According to r2SCAN, Sc3S4 (space group I4/mmm) has a formation enthalpy of -2.21 eV atom⁻¹.
At the MACE-MPA-0 (machine-learned potential) level, Sc3Pd2Ni (space group P4/mmm) shows a cell volume per atom of 17.4 Å^3/atom.
According to mBEEF, CrC (space group Fm-3m) has a DOS within ~0.4 eV of EF of 0.527 states/eV per atom, a spin polarisation of the electronic states near the Fermi level of 78.18 % and a highest spin moment of any atom of 2.193 Bohr magnetons.
According to PET-OMAD-S (machine-learned potential), CaMgIn2 (space group Fm-3m) has a polycrystalline longitudinal elastic wave velocity vl of 3.398 km/s, a vt (polycrystal) of 1.681 km/s and a Debye temperature from elastic wave velocities of 194.0 K.
At the r2SCAN level, CsRbH2Te2 (space group Pm) (on the lattice of CsRbH2Se2) shows a theoretical minimum direct band gap of 2.612 eV.
At the HSE06 level, Mg2HfZrN4 (space group P2/m) (+2.4% biaxial strain in the (010) plane) shows a theoretical energy band gap of 2.03 eV.
At the PET-MAD-S 1.6 (machine-learned potential) level, TiAl2Si (space group Cmcm) shows a Hill-averaged shear modulus GH of 55.03 GPa, a VRH Young's modulus of 140.0 GPa, a VRH Poisson's ratio of 0.272, a polycrystalline longitudinal elastic wave velocity vl of 7.064 km/s, a vt (polycrystal) of 3.952 km/s and a Debye temperature from elastic wave velocities of 527.5 K.
According to mBEEF, Pb2BO3Br (space group P321) has a theoretical energy band gap of 3.81 eV. Measurements on Pb2BO3Br (P321) find a band gap of 3.33 eV (UV absorption edge).
At the LDA level, Al2Ga3N3O3 (space group Pmm2) shows an alloy formation enthalpy from the Pmm2 parent compounds Al5N3O3 and Ga5N3O3 of 26.95 meV atom⁻¹.
According to PBEsol, Ba2SrCaTa2O9 (space group P-3m1) has a Hill-averaged shear modulus GH of 70.41 GPa, a VRH Young's modulus of 180.0 GPa, an elastic stiffness c11 of 224.3 GPa, an elastic stiffness c12 of 100.3 GPa, an elastic stiffness c13 of 89.01 GPa and an elastic stiffness c33 of 213.0 GPa.
According to MACE-MPA-0 (machine-learned potential), SrTlB2O6 (space group R-3) has a cell volume per atom of 13.6 Å^3/atom.
According to HSE06+BSE, stannane (SnH4) (space group I-43m) has an exciton binding energy (lowest direct state) of 1.424 eV, an energy of the first bright exciton of 5.669 eV and an index of refraction n at a wavelength of 589 nm accounting for electron-hole attraction of 1.829.
According to r2SCAN, W2IrAg (space group Pmmm) has a DOS within ~0.2 eV of EF of 0.517 states/eV per atom, an average Fermi velocity of 4.803 10⁵ m/s, a Drude ħω_p (rms average over x, y and z) of 5.557 eV and a ρ × λ (directional average) of 10.50 10⁻¹⁶ Ω m².
According to SevenNet-0 (machine-learned potential), Zr2V3Al (space group R-3m) has a Hill-averaged shear modulus GH of 15.00 GPa, a VRH Young's modulus of 43.27 GPa, an elastic stiffness c11 of 151.7 GPa, an elastic stiffness c12 of 128.9 GPa, an elastic stiffness c13 of 101.1 GPa and an elastic stiffness c33 of 161.9 GPa.
At the PBEsol level, platinum monoboride (PtB) (space group P4/nmm) (remark: doubtful: the k-mesh, or the interpolation on it, may be too coarse) shows an average Fermi velocity of 4.350 10⁵ m/s.
At the r2SCAN level, rock-salt HfN (space group Fm-3m) (+2% biaxial strain in the (111) plane) shows an electron-phonon resistivity at 300 K of 17.7 μΩ·cm. Measurements on unstrained HfN (NaCl type, Fm-3m) find a resistivity of 32 μΩ cm.
At the PET-OMat-S+D3(BJ) (machine-learned potential) level, Ag2GeTe2S (space group Cmc21) (at 1 GPa) (remark: without LO-TO splitting) shows a maximum zone-center phonon frequency (no LO-TO splitting) of 327 cm-1.
At the r2SCAN level, NbMo2 (space group Cmcm) (at 6 GPa) shows a DOS within ~0.2 eV of EF of 0.478 states/eV per atom.
At the G0W0+BSE level, NaLiSrSiO4 (space group I-4) (-2% biaxial strain in the (001) plane) shows an exciton binding energy (lowest direct state) of 0.762 eV and an index of refraction n at a wavelength of 589 nm accounting for electron-hole attraction of 1.746.
According to PBEsol, CuAuZnSiSe4 (space group I-4) (remark: doubtful: the gap is so narrow that the bands may be inverted) has a mh* (harmonic average over directions) of 0.092 m_e.
At the HSE06 level, CaAgZnSi2 (space group I-4m2) (+3% biaxial strain in the (001) plane, other dimensions held) shows a theoretical energy band gap of 0.00 eV.
At the mBEEF level, CdZnSSe (space group R3m) (remark: doubtful: it includes the strain energy of another functional's geometry) shows a formation enthalpy of -0.73 eV atom⁻¹.
At the HSE06 level, Bi4O7 (space group P-1) shows a theoretical energy band gap of 2.40 eV. When it is measured, the band gap is 1.89 eV (optical gap quoted from earlier work).
At the r2SCAN level, La2Si3 (space group Imm2) shows a cell volume per atom of 25.2 Å^3/atom.